First-principles data

HSE06 run on KClF6 (R-3m) finished: calculated direct band gap = 4.568 eV
r2SCAN run on AlGeTaO6 (P42nm) finished: Debye temperature from elastic wave velocities = 690.1 K
PET-OMat-S+D3(BJ) (machine-learned potential) run on C14H10 (P21) (remark: without LO-TO splitting) finished: ω_max(Γ) = 3143 cm⁻¹ [experiment: highest zone-centre phonon = 3088 cm⁻¹ (295 K, Raman scattering)]
r2SCAN run on Bi2 Cl1 S4 Y1 (C2/m, No. 12), under 1 GPa pressure finished: volume = 24.2 A^3/atom
GW (G₀W₀@r2SCAN) run on ordered Mg0.25Hg0.75S (R3m, No. 160), (0001) in-plane biaxial strain of +1.6% finished: calculated direct band gap = 0.693 eV
PBEsol run on O2 Sr2 Te2 Zr1 (I4/mmm, No. 139) finished: formation energy per atom = -2.33 eV atom⁻¹
BEEF-vdW run on Co3 Mn1 Ni3 Pt1 (Amm2, No. 38), (010) in-plane biaxial strain of +1.5% finished: net spin moment = 1.31 μ_B/atom
PET-OMat-S (machine-learned potential) run on RbCd4P2As (R-3m) (remark: without LO-TO splitting) finished: ω_max(Γ) = 254 cm⁻¹
PET-OMat-S (machine-learned potential) run on S4 Se1 Te1 Zn6 (P3m1, No. 156) finished: formation energy per atom = -0.70 eV atom⁻¹
r2SCAN run on Cu2 Se4 Sn1 Zn1 (I-42m, No. 121) finished: volume = 23.1 A^3/atom [experiment: volume = 22.93 Å³/atom (diffraction)]
PBEsol run on Al1 Fe2 Ti1 (P4/mmm, No. 123), (100) in-plane biaxial strain of -2.25% finished: lattice parameter c = 5.590 Å, ρ = 6.643 g/cc, avg. NN distance rNN = 2.473 Å, min. Fe–1NN distance = 2.470 Å, longest Fe bond length in the first coordination shell = 2.480 Å, (100) out-of-plane strain = 1.924 %
LDA run on C2 Cl4 N3 P1 (Cmcm, No. 63), -3% uniaxial deformation along [001], cell otherwise fixed (remark: doubtful) finished: hole eff. mass (directional harmonic avg.) = 2.207 m₀
v2-sregTM run on Ga3 Mn2 (P-3m1, No. 164) finished: D(E) averaged from about 0.2 eV below to about 0.2 eV above EF = 0.741 states/eV per atom, spin polarization near the Fermi level = 18.11 %, largest local magnetic moment (spin contribution) = 1.939 μ_B
r2SCAN run on Hf1 O5 W1 (Pm, No. 6), (001) in-plane biaxial strain of -1% (remark: doubtful) finished: hole eff. mass (directional harmonic avg.) = 2.623 m₀
PBEsol run on Cr1 Pb1 S2 (P4/nmm, No. 129) (remark: doubtful) finished: magnetocrystalline anisotropy energy E_MCA (positive favors an easy axis) = -0.006 meV per atom
PBEsol run on Ge1 Pt1 Te1 (Pca21, No. 29) finished: softest optical mode frequency at q = 0 (negative if unstable) = 84.77 cm⁻¹
r2SCAN run on Bi1 Lu1 O4 (I41/amd, No. 141) (remark: doubtful: two programs disagree under PBEsol) finished: calculated direct band gap = 1.061 eV
PET-MAD-S 1.6 (machine-learned potential) run on Au1 Fr1 K1 Li1 Te2 (P3m1, No. 156) finished: formation energy per atom = -0.97 eV atom⁻¹
HSE06 run on NbAg4 (I4/m) finished: formation energy per atom = 0.39 eV atom⁻¹
HSE06+D3 run on ordered In0.25Al0.625Ga0.125Te0.5S0.5 (Cm, No. 8), (100) in-plane biaxial strain of +1.2% finished: longest Ga bond length in the first coordination shell = 2.510 Å, (100) out-of-plane strain = -0.831 %
PBEsol run on Br1 Cl2 Li2 Rb1 (Immm, No. 71), -0.8% [010] uniaxial strain finished: volume = 23.8 A^3/atom
BEEF-vdW run on As2 Ba1 Co6 (P4/mmm, No. 123) (remark: doubtful) finished: volume = 16.0 A^3/atom
r2SCAN run on As1 Bi1 Br2 Ca8 Te4 (C222, No. 21) finished: volume = 31.2 A^3/atom
r2SCAN run on Cu8 W1 (I4/mmm, No. 139) finished: D(E) averaged from about 0.2 eV below to about 0.2 eV above EF = 0.441 states/eV per atom